Calculated properties

At the PET-OMat-S+D3(BJ) (machine-learned potential) level, Hg₄S₂SeTe [P3m1] (30% unlike-species pairs, P3m1 ordering) shows a cell volume per atom of 29.0 Å3/atom. At the LDA level, Al₂NP [P4̄m2] shows a bulk modulus of 130 GPa. At the SevenNet-l3i5 (machine-learned potential) level, Pb₄Se₅Sn [I4/mmm] shows a bulk modulus of 46 GPa. At the rev-vdW-DF2 level, ClIn₂P [P6̄m2] shows an a of 4.180 angstrom, a cell parameter along the c axis of 18.27 angstrom, a ρ_calc of 3.557 g cm⁻³ and a nearest-neighbor distance averaged over all atoms of 2.666 angstrom. According to r²SCAN, ScBa2BiO6 [P4/mmm] (P4/mmm order with 33% unlike pairs) has a cell volume per atom of 14.9 Å3/atom. According to PBE, CdPbPt [P4̄2m] (remark: doubtful) has an energy relative to the F4̄3m ordering of 26.68 meV atom⁻¹. At the PBEsol level, Sb2O3 [Pccn] (+3% biaxial strain in the (001) plane) (remark: doubtful) shows an E_strain of 6.092 meV atom⁻¹. According to r2SCAN+D3(BJ), gray Se has a ρ_calc of 4.856 g cm⁻³, a nearest-neighbor distance averaged over all atoms of 2.384 angstrom, a cell parameter along the c axis of 5.021 angstrom and a closest interatomic contact involving selenium of 2.384 angstrom. When it is measured, the density is 4.79 g/cm³ (hexagonal (metallic)) and a = 4.364, c = 4.959 Å (trigonal (A8)). According to MACE-MPA-0 (machine-learned potential), H₄HfV₂ [I4₁/a] (biaxial ε∥ = -1%, (100) plane) has a cell volume per atom of 8.2 Å3/atom. At the optB88-vdW level, CGeOPb [P3m1] shows a cell volume per atom of 17.0 Å3/atom. According to PBEsol, Al₃B₈Mg [Pmmm] has a cell volume per atom of 8.6 Å3/atom. At the HSE06@PBE level, GaIn₅P₆ [P4̄m2] shows a calculated bandgap energy of 1.46 eV. According to rVV10, AlBN₂ [P3m1] has a calculated smallest valence-to-conduction band gap at the same k-point of 1.888 eV. According to SevenNet-0 (machine-learned potential), ordered W₀.₅Mo₀.₅N [P3m1] has a polycrystalline shear modulus in the Voigt-Reuss-Hill approximation of 32.01 GPa, a modulus of elasticity (Hill average) of 92.53 GPa, an elastic stiffness coefficient c11 of 333.5 GPa, an elastic stiffness coefficient c12 of 222.7 GPa, an elastic stiffness coefficient c13 of 225.6 GPa and an elastic stiffness coefficient c33 of 625.0 GPa. At the PBEsol level, CHfNV [R3m] shows a cell volume per atom of 10.2 Å3/atom. At the WC level, zinc blende BP [F4̄3m] (biaxial ε∥ = +2.4%, (001) plane) shows an E_strain of 15.70 meV atom⁻¹ and an average in-plane stress (σxx + σyy)/2 (tensile > 0) of 8.569 GPa. At the PBE level, Au2Ni3Sn2 [C2/m] (-0.75% uniaxial strain along [001]) shows an electronic DOS in a window of about ±0.2 eV centered on the Fermi energy of 0.683 states/eV per atom, an E_strain of 0.356 meV atom⁻¹ and a longitudinal stress in uniaxial tension (+) or compression (−) of -0.749 GPa. According to PBE, corundum-type Ti2O3 [R-3c] (+0.5% uniaxial strain along [0001]) (remark: doubtful) has an electronic DOS in a window of about ±0.2 eV centered on the Fermi energy of 0.443 states/eV per atom. At the PBEsol level, stannite Cu₂GeHgS₄ [I4̄2m] (+0.75% axial strain in the [110] direction) shows a cell volume per atom of 19.6 Å3/atom. Experiment gives unstrained Cu2GeHgS4 (I-42m) a volume of 19.84 Å³/atom (diffraction). At the MACE-MPA-0 (machine-learned potential) level, CoAgCu [P3m1] (-1.5% biaxial strain in the (0001) plane) shows a cell volume per atom of 13.6 Å3/atom. According to PBE0@PBE, a sheet of I₄InNa has a calculated bandgap energy of 3.12 eV. According to MACE-MPA-0 (machine-learned potential), Co₂NiRh [P3m1] has a minimum optical phonon frequency ω_min at the Γ point (imaginary modes negative) of 100.7 cm-1. At the PBE+D3(BJ) level, AlB₃N₄ [Imm2] (P = 2 GPa) shows an a of 2.631 angstrom, a unit cell dimension b of 12.58 angstrom, a cell parameter along the c axis of 4.697 angstrom, a ρ_calc of 2.466 g cm⁻³ and a nearest-neighbor distance averaged over all atoms of 1.496 angstrom. At the LDA level, BiSbSe2Te [R3m] shows a ΔHf of -0.26 eV atom⁻¹. According to PET-MAD-S 1.6+D3(BJ) (machine-learned potential), Br₄LaLi [R3̄m] has a ΔHf of -1.91 eV atom⁻¹. According to LDA, ordered AlAs₀.₅P₀.₅ [P4̄m2] (under uniaxial strain of +3% in the [001] direction, other dimensions fixed) has a nearest-neighbor distance averaged over all atoms of 2.406 angstrom, a shortest P–neighbor distance in the first coordination shell of 2.392 angstrom and a maximum first-shell bond length around phosphorus of 2.392 angstrom. At the CHGNet 0.3.0 (machine-learned potential) level, anatase O₂Ti (under uniaxial strain of +1% in the [110] direction, other dimensions fixed) shows an E_strain of 0.839 meV atom⁻¹ and a longitudinal stress in uniaxial tension (+) or compression (−) of 2.274 GPa. At the r²SCAN level, B₄CoIr₁₀Mg₄Ni [P4/m] (biaxial ε∥ = -3.6%, (001) plane) shows a magnetic moment per atom of 0.21 μB per atom. According to LDA, Cu₂S₃Sn [Cm] (-2% axial strain in the [100] direction) has an electronic DOS in a window of about ±0.4 eV centered on the Fermi energy of 0.357 states/eV per atom. According to PBE+D3(BJ), AlB₂N₂P [Imm2] (biaxial ε∥ = -1.2%, (001) plane) has a calculated bandgap energy of 0.00 eV. At the PBEsol level, P₂SrZn₂ [P3̄m1] shows a calculated smallest valence-to-conduction band gap at the same k-point of 0.896 eV. Experiment gives it a smallest direct gap of 1.89 eV (powder, diffuse reflectance). At the PBEsol level, Al₅N₆Y [P4/mmm] shows a cell volume per atom of 9.6 Å3/atom.